Calculated properties

| crystal | space group | case | functional | remark | result | experiment |
|---|---|---|---|---|---|---|
| orthorhombic ZnNa$_{2}$Si$_{2}$O$_{6}$ | #43 | +0.75% uniaxial strain along [010] | DFT-PBE | - | maximum first-shell bond length around zinc 1.988 angstrom; average strain perpendicular to the loading direction -0.260 % | - |
| tetragonal PbPd$_{2}$Sc$_{2}$ | #127 | - | DFT (r2SCAN) | - | electronic density of states near the Fermi level (within about 0.2 eV) 0.530 states/eV per atom | - |
| trigonal NiFe$_{2}$ | #164 | +2% biaxial strain in the (0001) plane, other dimensions held | DFT-PBE | - | average nearest-neighbor distance 2.537 angstrom; minimum distance from Ni to its nearest neighbors 2.537 angstrom; maximum first-shell bond length around nickel 2.572 angstrom | - |
| monoclinic Ge$_{4}$ScBi$_{3}$Te$_{10}$ | #6 | -0.75% biaxial strain in the (001) plane | PET-OMAD-S (machine-learned potential) | - | energy relative to the unstrained structure 0.984 meV per atom; average in-plane stress (tensile positive) -0.709 GPa | - |
| trigonal Sn$_{4}$GeSe$_{10}$ | #164 | - | PBE+D3(BJ) | - | V/N 25 Å³/atom | - |
| monoclinic MoWO$_{6}$ | #6 | +2.4% biaxial strain in the (001) plane | optB88-vdW | doubtful | hole eff. mass (directional harmonic avg.) 1.915 m_e | - |
| tetragonal V$_{4}$SrCs$_{2}$O$_{12}$ | #123 | - | PBE+U | - | hole eff. mass (directional harmonic avg.) 2.718 m_e | - |
| hcp Mg | P63/mmc | - | DFT-PBEsol | - | crystal density 1.795 g cm⁻³; average nearest-neighbor distance 3.168 angstrom; unit-cell parameter a 3.169 angstrom; lattice constant c 5.171 angstrom; shortest Mg–X distance (X any atom) 3.168 angstrom | density = 1.74 g/cm³ (cast), a = 3.209, c = 5.209 Å (hcp) |
| orthorhombic GaB$_{3}$N$_{3}$As | #25 | - | PBE0@PBE | - | calculated minimum direct band gap 2.296 eV | - |
| hexagonal MoW$_{3}$S$_{8}$ | #187 | +3% biaxial strain in the (0001) plane | GFN1-xTB (tight binding) | - | energy relative to the unstrained structure 20.52 meV per atom; average in-plane stress (tensile positive) 6.114 GPa | - |
| orthorhombic Zn$_{2}$Hg$_{3}$Cd$_{3}$Se$_{8}$ | #35 | +0.8% biaxial strain in the (001) plane | Stillinger-Weber (force field) | - | energy relative to the unstrained structure 0.857 meV per atom; average in-plane stress (tensile positive) 0.649 GPa | - |
| hexagonal GaInS$_{2}$ | #187 | +1.5% uniaxial strain along [0001] | PBE+D3(BJ) | - | average strain perpendicular to the loading direction -0.129 % | - |
| cubic Pb$_{3}$La | #221 | - | DFT-PBE | - | calculated band gap E$_{g}$ 0.0 eV | band gap = 0 eV (Cu3Au type, a metal, no gap) |
| rhombohedral ZnSnS$_{2}$ | #160 | - | rev-vdW-DF2 | doubtful | electron band mass 0.46 m_e | - |
| orthorhombic Al$_{8}$CuRh$_{2}$Ti | #65 | - | DFT-PBE | - | V/N 18 Å³/atom | - |
| hexagonal Ga$_{2}$La | #191 | +0.5% biaxial strain in the (0001) plane | DFT-PBEsol | - | unit-cell parameter a 4.318 angstrom; lattice constant c 4.349 angstrom; crystal density 6.583 g cm⁻³; average nearest-neighbor distance 2.765 angstrom; minimum distance from La to its nearest neighbors 3.308 angstrom; maximum first-shell bond length around lanthanum 3.308 angstrom | unstrained Ga2La (hexagonal, P6/mmm): a = 4.329 Å |
| Cr4CN3 | Pm-3m | - | DFT-PBEsol | not the ground state | electronic density of states near the Fermi level (within about 0.2 eV) 0.820 states/eV per atom; shear modulus (VRH average) 133.9 GPa; aggregate Young's modulus Y (VRH) 348.8 GPa; elastic constant C$_{44}$ 98.22 GPa; largest local spin magnetic moment μ$_{spin}$ 1.904 μB; isotropic aggregate V$_{S}$ 4.508 km/s | - |
| trigonal Sc$_{2}$Ge$_{2}$Te$_{5}$ | #164 | -0.75% biaxial strain in the (0001) plane | rev-vdW-DF2 | - | out-of-plane strain normal to (0001) 0.577 % | - |
| CdMn4P4S | I4/mmm | - | DFT-PBEsol | - | ΔE$_{f}$ 0.0 eV atom⁻¹ | - |
| orthorhombic GaFe$_{2}$ | #65 | - | DFT-PBE | doubtful: it includes the strain energy of another functional's geometry | ΔE$_{f}$ 0.0 eV atom⁻¹ | - |
| C49 HfSi2 | Cmcm | - | SCAN | - | V/N 16 Å³/atom | volume = 16.23 Å³/atom (diffraction) |
| hcp Cu | - | - | GFN1-xTB (tight binding) | without LO-TO splitting | highest Γ-point phonon frequency 147 cm-1 | - |
| SrIn | Pm-3m | - | DFT (r2SCAN) | - | crystal density 5.016 g cm⁻³; unit-cell parameter a 4.062 angstrom | - |
| Li2ClI | R-3m | -2.4% biaxial strain in the (10-10) plane | DFT-PBE | - | energy relative to the unstrained structure 3.184 meV per atom; average in-plane stress (tensile positive) -0.940 GPa | - |
| trigonal SnGeO$_{4}$ | #150 | at 2 GPa | DFT (r2SCAN) | - | V/N 19 Å³/atom | - |
| trigonal Zn$_{3}$S$_{2}$Se | #156 | - | DFT-PBEsol | - | V/N 20 Å³/atom | - |
| beta-PbO$_{2}$ | #136 | - | MACE-MPA-0 (machine-learned potential) | without LO-TO splitting | highest Γ-point phonon frequency 600 cm-1 | highest zone-centre phonon = 653 cm⁻¹ (Raman) |
| NiIBr | - | two-dimensional crystal, +1% biaxial strain in its plane | HSEsol | doubtful | ionization potential (IP) 6.1 eV | - |
| rhombohedral GaIn$_{4}$As$_{5}$ | #160 | at 4 GPa | DFT-PBEsol | - | unit-cell parameter a 4.162 angstrom; lattice constant c 51.09 angstrom; crystal density 5.873 g cm⁻³; average nearest-neighbor distance 2.529 angstrom; minimum distance from Ga to its nearest neighbors 2.410 angstrom; maximum first-shell bond length around gallium 2.499 angstrom | - |
| trigonal Cu$_{2}$Co | #164 | at 4 GPa | EAM (force field) | - | V/N 11 Å³/atom | - |
| TiHfCN | Pm | -0.8% uniaxial strain along [001] | DFT-PBEsol | - | electronic density of states near the Fermi level (within about 0.4 eV) 0.293 states/eV per atom; energy relative to the unstrained structure 1.157 meV per atom; tension-positive uniaxial stress -4.058 GPa | - |
| θ-TaN | - | +1.6% uniaxial strain along [1-100] | MACE-MPA-0 (machine-learned potential) | - | V/N 11 Å³/atom | unstrained TaN (P-6m2): volume = 10.78 Å³/atom (diffraction) |